formula  space group  case  functional  remark  result  lab value
dinickel germanide  P6̄2m  -  DFT (r2SCAN)  -  mean density of states in a window of roughly ±0.2 eV centred on EF 0.313 states/eV per atom  -
HgSn₂PbTe₄  P2/m  -  DFT (PBEsol)  -  average volume per atom 30.6 Å³ per atom  -
Al₃Co₂Nb₃  P6̄2m  -  PET-OMat-S (machine-learned potential)  -  bulk modulus B 155 GPa  -
CuNi₂Ru₃  P4mm  -  EV93  -  mean density of states in a window of roughly ±0.2 eV centred on EF 1.267 states/eV per atom  -
TlBa₂PCl₂  P6̄m2  -  DFT (PBEsol)  -  lowest zone-centre optic mode frequency (negative when imaginary) 25.95 cm-1  -
Co₆NiRu  Pmm2  -  MACE-MPA-0 (machine-learned potential)  -  G_VRH 97.66 GPa; VRH Young's modulus 253.9 GPa; Hill-averaged Poisson ratio 0.300; polycrystalline longitudinal sound velocity 6.025 km s⁻¹; polycrystalline transverse sound velocity 3.221 km s⁻¹; Debye temperature (elastic) 477.1 K  -
La8Pd2Se2S3O  C2/m  -  DFT (PBEsol)  -  mean density of states in a window of roughly ±0.4 eV centred on EF 0.592 states/eV per atom  -
Mo₂VSi₂C₅  P3m1  -  MS2  doubtful: it includes the strain energy of another functional's geometry  heat of formation 0.33 eV per atom  -
ordered La₂Co₂Al₀.₅Ga₀.₅  C2  -  DFT (r2SCAN)  -  average volume per atom 20.3 Å³ per atom  -
1T-titanium disulfide  -  -  rev-vdW-DF2  -  bulk modulus B 42 GPa  bulk modulus = 45.9 GPa
Ni₃Nb  Pmmn  -3% axial strain along [100] at fixed cross-section  hybrid DFT (HSE06)  -  theoretical VBM–CBM gap 0.00 eV  -
AsAuF₆  Fm3̄m  -  DFT (r2SCAN)  -  theoretical minimum direct energy gap 0.800 eV  -
Cd₆SnSe₅Te₂  R3m  -  PET-MAD-S 1.6 (machine-learned potential)  -  heat of formation -0.61 eV per atom  -
Ba2AgSbO6  I4/m  -2.4% uniaxial strain along [001]  BLYP+D3(BJ)  -  theoretical VBM–CBM gap 0.74 eV  -
Ca₂SF₂  P3̄m1  -  DFT (r2SCAN)  -  average volume per atom 17.3 Å³ per atom  -
ordered AlSb₀.₈As₀.₂  R3̄m  -  HSE12s  -  theoretical VBM–CBM gap 0.00 eV  -
zircon-type lutetium orthovanadate  I4₁/amd  ε_[110] = -1%, uniaxial  DFT (r2SCAN)  -  strain energy Es 0.450 meV atom⁻¹; σ_uniaxial (tensile > 0) -0.757 GPa  -
zinc telluride  P6₄22  at 2 GPa  hybrid DFT (HSE06)  -  theoretical VBM–CBM gap 1.48 eV  ZnTe (cubic, F-43m) at ambient pressure: band gap = 2.26 eV (300 K)
carbon dioxide  P6₃22  -  PET-OMat-S (machine-learned potential)  -  average volume per atom 8.9 Å³ per atom  CO2 (Pa-3): volume = 14.82 Å³/atom (150 K, diffraction)
lanthanum yttrium oxide  Pm3̄m  -  hybrid DFT (HSE06)  -  theoretical VBM–CBM gap 3.47 eV  -
Hg₂ZrSb  I4̄m2  -2.4% equibiaxial strain in (001)  SCAN+rVV10  -  average volume per atom 21.3 Å³ per atom  -
LaPS  Pnma  ε_[100] = +3%, uniaxial  hybrid DFT (HSE06)  -  a-axis lattice constant 5.870 Å; length of lattice vector b 5.573 Å; lattice parameter c 17.12 Å; ρ_calc 4.788 g/cc; average distance from each atom to its closest neighbor 2.654 Å; shortest center-to-vertex distance in the S coordination polyhedron 2.868 Å  -
ScB₂N₃  Amm2  -  hybrid DFT (HSE06)  -  theoretical VBM–CBM gap 1.15 eV  -
IrGe  F4̄3m  -  DFT (PBEsol)  -  mean density of states in a window of roughly ±0.2 eV centred on EF 0.413 states/eV per atom; average band velocity magnitude at EF 7.970 10⁵ m/s; G_VRH 9.41 GPa; VRH Young's modulus 27.62 GPa; energy per atom referenced to the Pnma structure 605.1 meV atom⁻¹; Hill-averaged Poisson ratio 0.467  -
PtCs₂F₅  P4/mmm  -  DFT (r2SCAN)  -  mean density of states in a window of roughly ±0.2 eV centred on EF 0.061 states/eV per atom  -
In₃AgAu₃Pd₂  P6̄2m  at 5 GPa  DFT (r2SCAN)  -  a-axis lattice constant 7.831 Å; lattice parameter c 2.966 Å; ρ_calc 13.24 g/cc; average distance from each atom to its closest neighbor 2.799 Å; shortest center-to-vertex distance in the Ag coordination polyhedron 2.766 Å; maximum distance from Ag to its first-shell neighbors 2.966 Å  -
BaSnO2  Pmmn  -  r²SCAN+rVV10  -  theoretical minimum direct energy gap 1.571 eV  -
Zn₃CrSe₄  P4̄3m  AFM stacking of FM (001) layers  DFT (PBEsol)  -  average volume per atom 22.4 Å³ per atom  -
ordered Cd₀.₅Hg₀.₅S  Pna2₁  biaxially strained by +1.5% in the (001) plane, cell otherwise fixed  PET-OMat-S (machine-learned potential)  -  strain energy Es 4.244 meV atom⁻¹; average in-plane normal stress (+ tensile, − compressive) 1.653 GPa  -
HfRhGa  P-62m  -  MACE-MPA-0 (machine-learned potential)  -  C44 80.16 GPa; Hill-averaged Poisson ratio 0.336; polycrystalline longitudinal sound velocity 4.476 km s⁻¹; polycrystalline transverse sound velocity 2.225 km s⁻¹; Debye temperature (elastic) 290.6 K  -
oxygen  P4₁2₁2  at 4 GPa  rVV10  -  net magnetization 1.00 μB per atom  -
TiCr5In2  P-4m2  -  PET-OMat-S (machine-learned potential)  -  average volume per atom 14.7 Å³ per atom  -